Calculated properties

Formula, Theory, Calculated band-gap energy [eV], lab value
ThCr2Si2-type BaPd₂As₂, DFT (r2SCAN), 0.00, "band gap = 0 eV (a metal, no gap)"